DFT results

compound, space group, case, method, remark, top zone-centre optical mode [cm⁻¹], experiment
C₃CrNbTi₂, Cm, -, PET-OMat-S (machine-learned potential), without LO-TO splitting, 732, -
Au8Bi2Sb, C2/m, -, PET-MAD-S 1.6 (machine-learned potential), without LO-TO splitting, 148, -
C₉H₅F₃MoO₃, P1, -, PET-OMat-S+D3(BJ) (machine-learned potential), without LO-TO splitting, 3200, highest zone-centre phonon 3126 cm⁻¹ (ATR infrared spectroscopy)
Nb4Ta3Mo2, P-3m1, -, MACE-MPA-0 (machine-learned potential), without LO-TO splitting, 212, -
AlC₃MoNb₂, R3m, -, PET-OMat-S (machine-learned potential), without LO-TO splitting, 656, -
Hf4CO, I41md, -, PBEsol, without LO-TO splitting, 638, -
IKO₂, C2/c, -, r2SCAN, without LO-TO splitting, 703, -
Li₄O₅U, I4/m, "(001) biaxial strain, ε = +1.5%", HSE06, without LO-TO splitting, 744, -
CuHg2GaS4, I-42m, -, PET-MAD-S 1.6 (machine-learned potential), without LO-TO splitting, 313, -
KLaTe₄, P4/nbm, -, PET-OMat-S (machine-learned potential), without LO-TO splitting, 169, -
Au₂CoCuSn₄, P3m1, -, PET-OMat-S (machine-learned potential), without LO-TO splitting, 230, -
MgPdNiIn, F-43m, -, PET-OMat-S (machine-learned potential), without LO-TO splitting, 252, -